DFT (PBE) gives Fe2 La1 N1 O3 (space group P6₃22, No. 182) a mass density of 5.22 g/cm3, an E_hull (compound itself excluded from the hull) of 232 meV atom⁻¹ and an energy of cohesion of 5.62 eV per atom.
r2SCAN+rVV10 predicts that the sodium lithium bismuth arsenide Na₅LiBiAs (space group P4/nmm, No. 129) has a volume of 23.1 Å³ per atom.
r2SCAN+U gives the thallium iron fluoride Tl₃FeF₆ (space group P2₁/c, No. 14) a total magnetic moment per atom of 0.00 μ_B/atom.
r2SCAN meta-GGA predicts that the hafnium rhenium phosphide HfReP (space group P-62m, No. 189) has a mass density of 14.40 g/cm3, an E_hull (compound itself excluded from the hull) of 49 meV atom⁻¹, an energy of cohesion of 6.67 eV per atom and a density of states at the Fermi energy of 0.49 per eV per atom.
r2SCAN+U gives Ba4 Ca1 Mn2 Mo1 O12 (space group R3m, No. 160) a highest magnetic moment on any atom of 2.54 μB, a saturation magnetic polarisation Js of 0.00 T and an energy change from FM to the most stable non-FM ordering of -13 meV per magnetic atom.
r2SCAN meta-GGA gives the lead tin oxide PbSn₃O₈ (space group Pmn2₁, No. 31) a r2SCAN-calculated ε_inf of 4.73.
r2SCAN+rVV10 gives C1 F1 N1 Si2 (space group P3m1, No. 156) a mass density of 3.05 g/cm3, an E_hull (compound itself excluded from the hull) of 130 meV atom⁻¹ and an energy of cohesion of 5.93 eV per atom.
r2SCAN+rVV10 gives the zinc bromide ZnBr₂ (space group P6₃mc, No. 186) a volume of 24.9 Å³ per atom. When ZnBr2 (I41/acd) is measured, the volume is 29.42 Å³/atom (diffraction).
r2SCAN linear response, Monte Carlo gives the lithium nickel gallium oxide Li₃Ni₂Ga₃O₈ (space group R-3m, No. 166) (transition: Curie) a Curie temperature from linear response of 440 K.
r2SCAN meta-GGA gives intermetallic Mg₂IrAg (space group Fm-3m, No. 225) a mass density of 9.04 g/cm3, an energy of cohesion of 3.65 eV per atom and a density of states at the Fermi energy of 0.33 per eV per atom.
PBEsol+U+V (U and V by linear response) predicts that N1 O4 P1 V2 (space group Fdd2, No. 43) (element: V) has a largest magnetic moment on any atom calculated with PBEsol+U+V of 1.52 μB.
r2SCAN meta-GGA gives the uranium nickel boride UNi₄B₂ (space group P4₂/mnm, No. 136) a volume of 10.9 Å³ per atom.
r2SCAN meta-GGA gives the lithium silver phosphide Li₂AgP (space group P6₃/mmc, No. 194) a mass density of 4.08 g/cm3, an E_hull (compound itself excluded from the hull) of 5 meV atom⁻¹, an energy of cohesion of 2.90 eV per atom and a density of states at the Fermi energy of 0.06 per eV per atom.
r2SCAN+D4 predicts that As1 F8 Sb1 (space group P2₁/m, No. 11) has a formation enthalpy of -2.38 eV per atom.
r2SCAN meta-GGA predicts that the sodium yttrium zirconium carbide NaY₃Zr₂C₄ (space group R-3m, No. 166) has a formation enthalpy of -0.53 eV per atom.
r2SCAN+rVV10 gives the manganese nickel phosphide MnNi₂P₂ (space group I4/mmm, No. 139) a volume of 12.6 Å³ per atom.